Task: estimate the SevenNet-l3i5 (machine-learned potential) result for Cs2Pd3Se4 (cesium palladium selenide) (Fmmm, #69).
Answer: volume 31.6 A^3/atom

Task: estimate the r2SCAN+rVV10 result for Cr2AlB (chromium aluminum boride) (P63/mmc, #194) (uniaxial [11-20] strain of +0.8%).
Answer: volume 11.2 A^3/atom

Task: estimate the LDA+SOC result for Al2AsSb (P3m1) (+0.5% biaxial strain in the (0001) plane).
Answer: volume 25.7 A^3/atom

Task: estimate the r2SCAN result for HfRuCuSi2 (I-4m2) (+1.5% biaxial strain in the (001) plane).
Answer: volume 14.7 A^3/atom

Task: estimate the HSE06 result for TiAgB (titanium silver boride) (Cmcm, #63).
Answer: volume 12.6 A^3/atom

Task: estimate the rev-vdW-DF2 result for intermetallic La3RuZn2 (P4/mmm, #123).
Answer: volume 25.4 A^3/atom

Q: What does MACE-MPA-0 (machine-learned potential) give for C (Fd-3m) (+1.2% uniaxial strain along [111])?
A: The volume is 5.8 A^3/atom.
As measured, unstrained C (Fd-3m) has a volume of 5.67 Å³/atom (diffraction).

Q: What does HSE06 give for Mn3Ag3O4 (manganese silver oxide) (R-3m, #166) (remark: not the ground state)?
A: The volume is 18.0 A^3/atom.

Task: estimate the SevenNet-0 (machine-learned potential) result for intermetallic MnNi2 (C2/m, #12) (remark: not the ground state).
Answer: volume 11.6 A^3/atom

Q: What does rVV10 give for YHBrI (P63mc, #186) (at 2 GPa)?
A: The volume is 23.2 A^3/atom.

Q: What does MACE-MPA-0 (machine-learned potential) give for Pb2Sn2Se2STe (Pmmm, #47)?
A: The volume is 29.6 A^3/atom.

Task: estimate the WC result for Ge5C (P3m1).
Answer: volume 19.7 A^3/atom

Q: What does r2SCAN give for beta-CuCNS (R3m, #160)?
A: The volume is 16.9 A^3/atom.
In the lab, CuCNS (Pbca) shows a volume of 16.53 Å³/atom (diffraction).

Q: What does HSE03 give for RhCuAl6 (Fm-3m)?
A: The volume is 14.7 A^3/atom.

Task: estimate the PET-OMAD-S (machine-learned potential) result for intermetallic NbTiMo2 (F-43m, #216).
Answer: volume 15.8 A^3/atom

Task: estimate the PET-MAD-S 1.6 (machine-learned potential) result for TlIn4I4Br (Immm, #71).
Answer: volume 40.9 A^3/atom

Q: What does r2SCAN give for MgCu2In2S5 (magnesium copper indium sulfide) (Cm, #8)?
A: The volume is 21.5 A^3/atom.

Task: estimate the LDA result for Sc3SnO (Pm-3m).
Answer: volume 16.5 A^3/atom

Task: estimate the r2SCAN-L result for CaLaPd2As2 (P-3m1).
Answer: volume 22.0 A^3/atom

Q: What does r2SCAN give for MgHg2Zn2Te5 (magnesium mercury zinc telluride) (R3m, #160)?
A: The volume is 32.3 A^3/atom.

Task: estimate the MACE-MPA-0 (machine-learned potential) result for M-yttrium tantalate (at 1.5 GPa).
Answer: volume 12.5 A^3/atom
When YTaO4 (P2/c) at ambient pressure is measured, the volume is 12.25 Å³/atom (diffraction).

Q: What does r2SCAN give for NbPtSi (niobium platinum silicide) (P4/nmm, #129)?
A: The volume is 15.5 A^3/atom.
When NbPtSi (Pnma) is measured, the volume is 15.00 Å³/atom (diffraction).

Q: What does r2SCAN+D4 give for KInSi (potassium indium silicide) (P-6m2, #187)?
A: The volume is 31.1 A^3/atom.

Q: What does HSE06 give for Cd2Be2STe3 (P3m1, #156)?
A: The volume is 26.3 A^3/atom.